DFT results

Crystal & Space group & System & measured & Theory & Calculated smallest direct gap [eV] \\
\hline
HgPbS2 & P-4m2 & P = 2 GPa & - & DFT (LDA) & 0.739 \\
AlN & R3m & - & AlN (F-43m): smallest direct gap = 5.93 eV (film, spectroscopic ellipsometry) & DFT-HSE06 & 5.596 \\
CdZn3SeTe3 & Pmm2 & lattice parameters set to MgZn3SeTe3 values & - & B1WC & 1.861 \\
BaSrCa2O2Te2 & P3m1 & +2.4% equibiaxial strain in (0001) & - & DFT-HSE06 & 3.044 \\